Computed values

- InAl2P2Sb (space group Imm2): r2SCAN ΔHf -0.45 eV per atom
- NbAgCo2Ni2 (space group Imm2): r2SCAN (remark: doubtful) arithmetic mean of the Voigt and Reuss shear moduli 82.88 GPa, Hill Young's modulus EH 217.3 GPa, maximum phonon frequency at Γ (simulation cell) 382.1 1/cm, alloy formation enthalpy from the F-43m parent compounds NbAgCo4 and NbAgNi4 32.13 meV/atom, Hill-averaged Poisson ratio 0.311, isotropic aggregate VP 5.619 km/s
- Ti2GaGe3 (space group #38), +2.4% (001) biaxial strain: r2SCAN V/N 16.4 Å^3/atom
- KBiO2 (space group #15): r2SCAN V/N 19.1 Å^3/atom [measured: volume = 18.92 Å³/atom (diffraction)]